Compound  Space group  System  Functional  Remark  Result  measured
Ba2CrSbO6  C2/m  on the lattice of Sr2CrSbO6  HSE06 hybrid DFT  -  largest local magnetic moment (spin contribution) 2.555 μB  -
Pd2YP2  P4/mmm, no. 123  -  HSE06 hybrid DFT  -  mean atomic volume 16.5 Å³ per atom  -
NiAl3  Cmcm  -  r2SCAN meta-GGA  -  λ 0.320; electron MFP at room temperature 13.79 nm  -
SnMg2S3O  Cm, no. 8  -  r2SCAN meta-GGA  -  lowest optical phonon frequency at Γ (imaginary shown as negative) 85.41 1/cm  -
Al2GaLu2N5  I-4m2, no. 119  -  DFT (PBEsol)  -  mean atomic volume 12.9 Å³ per atom  -
MgBaTe2  R3m, no. 160  -  MACE-MPA-0 (machine-learned potential)  -  mean atomic volume 34.7 Å³ per atom  -
B7AlN4P4  P3m1, no. 156  -  PET-OMat-S (machine-learned potential)  -  shear modulus (VRH average) 105.2 GPa; Young's modulus (Voigt–Reuss–Hill average) 267.7 GPa; elastic stiffness coefficient c11 333.2 GPa; elastic stiffness coefficient c12 132.4 GPa; elastic stiffness coefficient c13 77.30 GPa; elastic stiffness coefficient c33 544.5 GPa  -
SnPd2Y  Fm-3m, no. 225  at 2.5 GPa  HSE06 hybrid DFT  -  calculated bandgap 0.00 eV  SnPd2Y (Fm-3m) at ambient pressure: band gap = 0 eV (a metal, no gap)
In2K  Imma, no. 74  -  HSE06 hybrid DFT  -  bulk modulus K 23 GPa  -
GaY3O6  Cmc21, no. 36  at 4 GPa  HSE06 hybrid DFT  -  calculated bandgap 5.58 eV  GaY3O6 (Cmc21) at ambient pressure: band gap = 5.49 eV (powder, UV-visible absorption)
SnHfTe4  P3m1, no. 156  -  vdW-DF3-opt1  -  heat of formation -0.44 eV per atom  -
AlAgSiS4  I-4, no. 82  +0.5% biaxial strain in the (001) plane  r2SCAN meta-GGA  without LO-TO splitting  highest phonon wavenumber at q = 0 (without LO–TO splitting) 525 1/cm  -